Formula & Space group & Case & Functional & Remark & Result & observed \\
\hline
monoclinic Cu$_6$SbAsS$_8$ & Pm, monoclinic & - & PBE & - & electronic DOS in a window of about ±0.4 eV centered on the Fermi energy 0.308 states/eV per atom & - \\
orthorhombic GeSi$_2$O$_6$ & C222, orthorhombic & - & PW91 & - & theoretical E$_g$^dir 4.759 eV & - \\
half-Heusler NiMnSb & F-43m & - & PET-OMat-S (machine-learned potential) & without LO-TO splitting & maximum zone-center phonon frequency (no LO-TO splitting) 225 cm-1 & - \\
cubic NaAg$_2$ & Fd$\bar{3}$m, cubic & at a pressure of 2.5 GPa & PBEsol & without LO-TO splitting & maximum zone-center phonon frequency (no LO-TO splitting) 242 cm-1 & - \\
rhombohedral ordered Cd$_{0.5}$Zn$_{0.5}$Te & R3m, rhombohedral & at a pressure of 2 GPa & PET-OMat-S (machine-learned potential) & without LO-TO splitting & maximum zone-center phonon frequency (no LO-TO splitting) 177 cm-1 & - \\
monoclinic ordered Ta$_{0.5}$Nb$_{0.5}$W & P2/m, monoclinic & - & PET-OMAD-S (machine-learned potential) & - & atomic volume 16.5 A^3/atom & - \\
hexagonal ordered GaTe$_{0.5}$Se$_{0.5}$ & P$\bar{6}$m2, hexagonal & (0001) plane strained biaxially by -1.2% & PBE+D3(BJ) & - & strain perpendicular to the (0001) plane 0.832 % & - \\
orthorhombic ordered Sn$_{0.25}$Si$_{0.75}$C & Amm2, orthorhombic & - & PET-OMat-S (machine-learned potential) & - & atomic volume 11.9 A^3/atom & - \\
Zn2GeSiN4 & P21 & - & HSE06@PBE & - & theoretical band gap 4.18 eV & - \\
SnWO5 & Pmn21 & -1.5% biaxial strain in the (010) plane & PET-OMat-S (machine-learned potential) & doubtful & E$_{strained}$ − E$_{unstrained}$ 8.054 meV atom⁻¹; average in-plane stress (tensile positive) -5.963 GPa & - \\
monoclinic ordered In$_{0.5}$Ga$_{1.5}$O$_3$ & Cm, monoclinic & - & PW91 & - & theoretical E$_g$^dir 1.566 eV & In0.5Ga1.5O3 (alloy, monoclinic beta-Ga2O3 type (dominant), C2/m): band gap = 4.55 eV (film) \\
CsCu3HfSe4 & P-43m & - & PBEsol & - & density ρ 5.364 g/cc; nearest-neighbor distance averaged over all atoms 2.575 Å; a 6.326 Å; mean distance between the cesium site and the 4 closest atoms 3.045 Å & - \\
monoclinic Sc$_2$GaAl$_3$N$_6$ & Cm, monoclinic & (100) in-plane biaxial strain of +2%, no out-of-plane cell relaxation & PET-OMAD-S+D3(BJ) (machine-learned potential) & - & E$_{strained}$ − E$_{unstrained}$ 12.84 meV atom⁻¹; average in-plane stress (tensile positive) 10.64 GPa & - \\
rhombohedral BiSbTe$_3$ & R3m, rhombohedral & - & PBEsol+D3 & doubtful: the gap is so narrow that the bands may be crossed or inverted & theoretical E$_g$^dir 0.090 eV & - \\
orthorhombic ZrNBr (zirconium nitride bromide) & Pmmn, orthorhombic & (001) plane strained biaxially by -1.6% & MACE-MPA-0+D3(BJ) (machine-learned potential) & - & E$_{strained}$ − E$_{unstrained}$ 5.840 meV atom⁻¹; average in-plane stress (tensile positive) -2.814 GPa & - \\
GeBiSbTe4 & I-4m2 & at 0.5 GPa & PBE & - & atomic volume 32.8 A^3/atom & - \\
monoclinic CaZn$_3$O$_4$ & Pm, monoclinic & - & PBE & without LO-TO splitting & maximum zone-center phonon frequency (no LO-TO splitting) 539 cm-1 & - \\
trigonal In$_2$AlP$_3$ & P3m1, trigonal & - & PBEsol & - & average electron effective mass 0.10 m₀ & - \\
Li2NiCo3O8 & R3m & at 6 GPa & PBE & - & a 5.613 Å; lattice constant c 13.83 Å; density ρ 4.983 g/cc; nearest-neighbor distance averaged over all atoms 1.859 Å; min. Li–1NN distance 1.877 Å; distance from Li to its farthest first-shell neighbor 1.994 Å & - \\
rhombohedral ordered Ga$_{0.5}$Al$_{0.5}$N & R$\bar{3}$m, rhombohedral & (0001) plane strained biaxially by -1% & PET-MAD-S 1.6 (machine-learned potential) & - & E$_{strained}$ − E$_{unstrained}$ 3.788 meV atom⁻¹; average in-plane stress (tensile positive) -7.018 GPa & - \\
CsCl-type cobalt aluminide & - & - & EAM (force field) & - & Hill-averaged shear modulus G$_H$ 30.33 GPa; Hill-averaged Young's modulus 84.50 GPa; C11 140.6 GPa; C12 126.8 GPa; C44 71.42 GPa; Hill-averaged Poisson ratio 0.393 & Young's modulus = 294 GPa (B2) \\
monoclinic Mn$_3$IrCu$_2$Al$_6$ & P2/m, monoclinic & at a pressure of 4.5 GPa & revTPSS & - & net magnetic moment μ 0.52 μB/atom & - \\
rhombohedral Li$_4$CaMgSi$_2$ & R3m, rhombohedral & - & PBEsol & - & electronic DOS in a window of about ±0.2 eV centered on the Fermi energy 0.162 states/eV per atom & - \\
Sm2Fe12P7 & P-6 & - & PBE & - & atomic volume 12.2 A^3/atom & - \\
10H-zinc sulphide & - & (0001) plane strained biaxially by +1.6% & r2SCAN & - & a 3.870 Å; lattice constant c 30.84 Å; density ρ 4.045 g/cc; nearest-neighbor distance averaged over all atoms 2.338 Å; min. S–1NN distance 2.337 Å; distance from S to its farthest first-shell neighbor 2.357 Å & unstrained ZnS (wurtzite 10H, P63mc): a = 3.824, c = 31.2 Å; unstrained ZnS (wurtzite, P63mc): density = 4 g/cm³ (specific gravity) \\
WTe2 & - & sheet & LDA & - & electronic DOS in a window of about ±0.2 eV centered on the Fermi energy 0.170 states/eV per atom & - \\
orthorhombic Ag$_2$CuSb & Pmn2$_1$, orthorhombic & - & PBEsol & - & atomic volume 17.3 A^3/atom & - \\
trigonal MgAl$_2$CGe & P3m1, trigonal & +2.4% uniaxial deformation along [0001] & PBE & - & theoretical band gap 0.00 eV & - \\
alpha-zirconium monosilicide & Pnma, orthorhombic & - & r2SCAN & - & electronic DOS in a window of about ±0.2 eV centered on the Fermi energy 0.249 states/eV per atom & - \\
ZnAu$_2$GeS$_4$ & No. 121 & at 6 GPa & PBEsol & - & a 5.208 Å; density ρ 7.006 g/cc; nearest-neighbor distance averaged over all atoms 2.287 Å; min. S–1NN distance 2.232 Å; distance from S to its farthest first-shell neighbor 2.424 Å; volumetric strain -6.453 % & - \\
orthorhombic ordered Zr$_{0.25}$Ti$_{0.75}$Si & Pmmm, orthorhombic & - & PET-OMAD-S (machine-learned potential) & - & formation energy from the elements -0.60 eV/atom & - \\
triclinic Fe$_3$Ag$_2$TeO$_8$ & P$\bar{1}$, triclinic & - & r2SCAN & - & theoretical gap between occupied and unoccupied bands at the sampled k-points (may overestimate the band gap, reported as 0 below 0.1 eV) 0.00 eV & - \\